- Y4AgCd (P4/mmm): DFT (LDA) volume 26 Å³/atom
- hexagonal LiO (P63/mmc): DFT-r2SCAN (remark: without LO-TO splitting) top optical phonon 836 cm-1; vs lab value: highest zone-centre phonon 790 cm⁻¹ (powder, Raman)
- Ca2F6Mg (I4/mmm): OFR2 volume 12 Å³/atom
- HfMgPd2 (Fm-3m): LAK computed band gap 0.0 eV
- Cd4Mg2S3Se3 (Cm): vdW-DF-cx (remark: doubtful: it includes the strain energy of another functional's geometry) energy of formation -0.8 eV/atom
- ordered RhCd0.5Hg1.5 (Cmmm), -3% uniaxial deformation along [010]: PET-OMat-S (machine-learned potential) energy relative to the unstrained cell 3.334 meV/atom, uniaxial stress, positive in tension -1.863 GPa
- AlMo2Nb (Ama2): WC density of states within about 0.2 eV of the Fermi level 0.694 states/eV per atom
- HgK2Se4Si (I-42m): PET-MAD-S 1.6 (machine-learned potential) elastic constant C44 8.77 GPa, Poisson's ratio (Hill average) 0.281, longitudinal speed of sound in a polycrystal 2.896 km/s, transverse speed of sound in a polycrystal 1.598 km/s, elastic Debye temperature 175.6 K
- Ga3AlSb4 (Amm2), +2.4% uniaxial strain along [001]: DFT-r2SCAN (remark: without LO-TO splitting) top optical phonon 322 cm-1
- Co (Pm-3n): r²SCAN+rVV10 density of states within about 0.2 eV of the Fermi level 1.061 states/eV per atom, spin polarisation near the Fermi level -75.97 %, largest spin moment on one atom 1.988 μB; vs lab value: Co (phase not stated): ordered moment 1.71 μB (for Co, spin moment, 3d plus 4s, neutron diffraction)
- Nb6MoW3 (Amm2): SG4 volume 17 Å³/atom
- AsLaNRu (P4/nmm): PET-OMat-S (machine-learned potential) energy of formation -0.9 eV/atom
- BeMg2Te5Zn2 (R3m), +2.4% uniaxial deformation along [1-100]: DFT-r2SCAN volume 30 Å³/atom
- D0a NbNi3: DFT-r2SCAN (remark: without LO-TO splitting) top optical phonon 268 cm-1
- Au4LaPd2 (I4/mmm): WC density of states within about 0.2 eV of the Fermi level 0.402 states/eV per atom
- S2Sc3Se2 (C2/m), (001) in-plane biaxial strain of +2%: HISS+SOC volume 22 Å³/atom
- CuPd5Ti2 (I4/mmm): TASK density of states within about 0.2 eV of the Fermi level 0.653 states/eV per atom, spin polarisation near the Fermi level 90.39 %, largest spin moment on one atom 0.662 μB
- Al2Se4Zn (I-42m): r²SCAN+rVV10 volume 24 Å³/atom; vs lab value: Al2Se4Zn (I-4): volume 23.58 Å³/atom (diffraction)
- HfMoN3Zr (P63mc): DFT-HSE06 (remark: doubtful: it includes the strain energy of another functional's geometry) energy of formation -1.1 eV/atom
- CuO2Sn (P63/mmc): LDA+SOC density of states within about 0.2 eV of the Fermi level 0.563 states/eV per atom, largest spin moment on one atom 0.593 μB, largest orbital moment on one atom, in size 0.064 μB
- LaYO3 (P3m1), -1.5% biaxial strain in the (0001) plane: DFT-HSE06 computed band gap 5.6 eV
- ordered TaSi1.5Ge0.5C2 (I-4m2), (110) in-plane biaxial strain of -3%: DFT-HSE06 computed band gap 0.0 eV
- ordered YSc0.5Ga0.5N2 (Pmmm): MACE-MPA-0+D3(BJ) (machine-learned potential) lowest optical phonon at the zone centre (negative if imaginary) -200.2 cm⁻¹
- AgAuSn (R-3m): DFT-PBEsol lowest optical phonon at the zone centre (negative if imaginary) 35.11 cm⁻¹
- Rb4Pd2AsP3 (Pm): MACE-MPA-0 (machine-learned potential) volume 30 Å³/atom
- trigonal BaSi2 (P-3m1): DFT-PBEsol elastic constant C33 81.11 GPa, elastic constant C44 54.65 GPa, Poisson's ratio (Hill average) 0.205, longitudinal speed of sound in a polycrystal 5.096 km/s, transverse speed of sound in a polycrystal 3.104 km/s, elastic Debye temperature 351.7 K; vs lab value: BaSi2 (Pnma): longitudinal speed of sound 4.1 km/s (measured sound velocity), Debye temperature 260 K
- Li3TaTe4 (P-43m): DFT-PBEsol static permittivity 5
- Cu3Ni (Cmmm): TM volume 11 Å³/atom
- Cu2S3SeSiSr (P1), (001) in-plane biaxial strain of +0.8%: DFT-HSE06 computed smallest direct gap 2.622 eV
- Pb3Ge2S3Se2 (R3m): DFT-HSE06 energy of formation -0.4 eV/atom
- CrMo2Ti (P4/mmm): DFT-PBEsol lowest optical phonon at the zone centre (negative if imaginary) 151.8 cm⁻¹
- CaPbSe2 (P4/mmm): DFT-HSE06 computed band gap 1.1 eV